* Fe4Co6MnPdNi4 in Fmmm: MACE-MPA-0 (machine-learned potential) isotropic aggregate VS 3.038 km s⁻¹, elastic-constant Debye temperature TD 444.9 K
* ordered Hf0.25Zr0.5Ti0.25Si in Pm, neutral interstitial silicon, 32-atom cell, from the pure elements: DFT (r2SCAN) defect formation energy 4.08 eV
* ordered InSe0.5S0.5 in Pmn2_1, (100) surface plane, 8.2 Å film: PBE+D3(BJ) (remark: doubtful: it includes the strain energy of another functional's geometry) specific surface energy 0.60 J/m²
* famatinite-type Cu3SbSe4: DFT (PBEsol) electronic density of states near the Fermi level (within about 0.2 eV) 0.332 states/eV per atom
* Ge3C2 in Cm, boron replacing carbon (site 3 of 4), 25% B: SCAN electronic density of states near the Fermi level (within about 0.4 eV) 0.113 states/eV per atom
* wolframite-type MnWO4: DFT (PBE) net magnetization 0.83 μB per atom
* GaAlO3 in R3, neutral gallium vacancy defect (6-fold site), 40-atom cell: DFT (LDA) calculated maximum gap around the Fermi energy 3.703 eV, calculated HOMO-LUMO gap 0.000 eV [lab value: GaAlO3 (alloy, R-3c): band gap 6.45 eV (film, XPS energy-loss onset)]
* InAl2P3 in P3m1, neutral phosphorus vacancy defect (next to 1 Al and 3 In), under -2.4% of biaxial strain in the (0001) plane ({111} on the underlying cubic axes), 24-atom cell, from the pure elements: DFT (PBEsol) defect formation energy 1.78 eV
* GeO2 in C2/m, V substituting for Ge (5-fold site), 1 in 12: RPBE (remark: doubtful: it includes the strain energy of another functional's geometry) substitutional energy -3.56 eV
* ordered Mg0.75Hg0.25Te in P-43m: PET-OMat-S (machine-learned potential) heat of formation -0.69 eV/atom
* GaAl5P6 in P3m1, neutral Al-on-P antisite (site 5 of 6), 36-atom cell, from the pure elements: PET-OMat-S (machine-learned potential) defect formation energy 3.15 eV
* rock-salt CdTe: DFT (r2SCAN) unit-cell parameter a 6.086 Å, density ρ 7.071 g/cm3, mean NN distance 3.043 Å, average distance from Cd to its 6 nearest neighbors 3.043 Å [lab value: CdTe (cubic, F-43m): density 5.86 g/cm³]
* Co2AgCu in Cm: EAM (force field) (remark: without LO-TO splitting) top zone-centre optical mode 261 cm⁻¹
* Na14Mn2O9 in P-3, phosphorus replacing oxygen (site 3 of 3), 1 in 9: DFT (r2SCAN) cell spin magnetic moment 9 μB, maximum spin magnetic moment on a single atom 4.011 μB
* rock-salt MgSe in Fm-3m, (001) surface, 16.3 Å film: DFT (PBEsol) VBM depth below vacuum 5.29 eV
* ordered Ga0.8Al0.2As in Imm2, (100) surface plane, 8.1 Å film: DFT (PBE) electron affinity (EA) 3.96 eV